First-principles data

alpha-BiB3O6 (C2) by r²SCANh, Reuss's bound, as under hydrostatic pressure → K0 30 GPa; vs lab value: bulk modulus 38 GPa (high-pressure powder XRD)
brucite MDH (P3̄m1) by BEEF-vdW → a 3.209 Å, lattice constant c 5.157 Å; vs lab value: a = 3.147, c = 4.769 Å (brucite, 299 K, X-ray diffraction)
A15 Cr₃Ga by r2SCAN meta-GGA → a 4.867 Å; vs lab value: a = 4.645 Å (Cr3Si type)
monazite-type europium orthophosphate by rVV10 → V/N 12.3 Å3/atom; vs lab value: volume 11.73 Å³/atom (diffraction)
Ca2MgSi2O7 (P-421m) by PBE0 → ΔHf -3.09 eV/atom; vs lab value: formation enthalpy -926.2 kcal/mol (akermanite, 298 K)
monoclinic gallium monotelluride by revPBE (remark: it relaxed far from the starting structure) → V/N 45.4 Å3/atom; vs lab value: volume 29.94 Å³/atom (diffraction)
ytterbium(III) phosphide (YbP) (Fm3̄m) by vdW-DF2 → a 5.778 Å; vs lab value: a = 5.551 Å (diffraction)
zircon dysprosium orthovanadate by PBEsol, at 300 K with vibrations, on the crystal relaxed again in that → V/N 13.2 Å3/atom; vs lab value: volume 13.42 Å³/atom (diffraction)
Ti₂GeC MAX phase (P6₃/mmc) by vdW-DF3-opt2 → V/N 13.2 Å3/atom
AlB2-type tantalum diboride by optB88-vdW → aggregate shear modulus 185 GPa, isotropic modulus of elasticity E 459 GPa, Poisson coefficient ν in the isotropic approximation 0.244, c11 582 GPa, c12 142 GPa, c13 212 GPa; vs lab value: shear modulus 228 GPa (powder), Young's modulus 551 GPa (powder)
barium manganese trioxide (BaMnO₃) (P6₃mc), geometry optimized at the r²SCAN+U level by B3LYP → calculated smallest valence-to-conduction band separation at the same k-point 4.18 eV
pentasilver orthoperiodate (Ag₅IO₆) (R3̄c), geometry optimized with r2SCAN by G₀W₀@r²SCAN → calculated electronic band gap 1.20 eV; vs lab value: band gap 1.4 eV (optical)
La₃CuO₂S₃ (Pnma) by BLYP → calculated electronic band gap 1.14 eV
Li2SiO3 (Cmc21) by LAK → V/N 9.8 Å3/atom; vs lab value: volume 9.84 Å³/atom (diffraction)
Cr2AlC MAX phase (P63/mmc) by LAK → K0 134 GPa; vs lab value: bulk modulus 165 GPa (powder, synchrotron X-ray diffraction in diamond-anvil cell)
huntite-type yttrium aluminium borate by HSE06 hybrid DFT → calculated smallest valence-to-conduction band separation at the same k-point 7.45 eV; vs lab value: optical gap 7.29 eV (vacuum-ultraviolet transmission cutoff)